According to GGA-PBE, a (010) slab of GeSiN2O (Cc) (5.6 Å thick film) has an ionization potential of 6.35 eV. According to rev-vdW-DF2, a two-dimensional crystal of GeC (P63/mmc) (4 layers thick) has an ionization potential of 5.14 eV. At the TPSS level, a two-dimensional crystal of SnSb2Te4 (R-3m) (1L nanosheet) shows an ionization potential of 4.89 eV. According to HSE06@PBE, a (001) film of PbSe (about 9 Å thick, with Mg for the outermost Pb) has an ionization potential of 5.29 eV. According to GGA-PBE, a (11-20) slab of BaCO3 (R3m) (8.1 Å thick film) has an ionization potential of 5.01 eV. According to PBE0@PBE, a two-dimensional crystal of Ge2AsP (Cm) (1L nanosheet) has an ionization potential of 6.04 eV. According to GGA-PBEsol, a (010) slab of SnGeO4 (Cmmm) (13.1 Å thick film) has an ionization potential of 7.48 eV. At the HSE06@PBE level, a (110) slab of antifluorite Li2Se (Fm-3m) (12.8 Å thick film) shows an ionization potential of 5.83 eV. According to r2SCAN meta-GGA, a (11-20) slab of In3Ga2P2As3 (R3m) (4.1 Å thick film) has an ionization potential of 5.54 eV. At the r2SCAN+D3(BJ) level, a sheet of α-TiCl3 (R-3) (1 layer) shows an ionization potential of 5.67 eV. At the revPBE+D3(BJ) level, a (10-10) slab of AlN (16.2 Å thick film) shows an ionization potential of 5.48 eV. Experimentally, AlN (P63mc) has an ionisation energy of 9.5 eV (air-exposed epitaxial film, unchanged after sputter and anneal, synchrotron ARUPS). At the revPBE level, a (001) slab of NaBiO2 (C2/c) (9.6 Å thick film) shows an ionization potential of 4.23 eV. According to DFT-LDA, a two-dimensional crystal of tungstenite (WS2) (P63/mmc) (2 layers thick) has an ionization potential of 5.50 eV. When WS2 (R3m) is measured, the ionisation energy is 5.74 eV (film, 1 layer). At the GGA-PBEsol level, a (100) slab of GaPSe4 (I-4) (12.0 Å thick film) shows an ionization potential of 5.86 eV. According to HSE06 hybrid DFT, a two-dimensional crystal of 1T-HfS2 (5 layers thick) has an ionization potential of 6.79 eV. At the HSE06 hybrid DFT level, a two-dimensional crystal of Ga2TeSe (R3m) (2 layers thick) (remark: doubtful) shows an ionization potential of 5.22 eV. At the GGA-PBEsol level, the (11-20) surface of CuPt-ordered In2PAs (R3m) (8.4 Å film) shows an ionization potential of 5.07 eV. According to DFT-LDA, a two-dimensional crystal of W2S3Se (Pm) (2 layers thick) (remark: doubtful) has an ionization potential of 5.24 eV. According to DFT-LDA, a two-dimensional crystal of Mo4Se5S3 (Cm) (1L nanosheet) (remark: doubtful) has an ionization potential of 5.71 eV. At the r2SCAN+rVV10 level, a two-dimensional crystal of gamma-GaSe (3 layers thick) (remark: doubtful) shows an ionization potential of 5.59 eV. Experimentally, GaSe (phase not stated) has an ionisation energy of 5.4 eV. At the rSCAN level, a (11-20) slab of GaAlAsSb (R3m) (10.5 Å thick film) shows an ionization potential of 5.10 eV. At the DFT-LDA level, the (11-20) surface of Ga2NP (R3m) (3.5 Å film) shows an ionization potential of 5.92 eV. According to GGA-PBE, a (010) slab of Sc3InAlN5 (Imm2) (4.5 Å thick film) has an ionization potential of 3.90 eV. At the HSE06 hybrid DFT level, a (100) slab of chalcostibite CuSbS2 (Pnma) (15.0 Å thick film) shows an ionization potential of 5.62 eV. Measurements on CuSbS2 (Pnma) find an ionisation energy of 4.98 eV (XPS).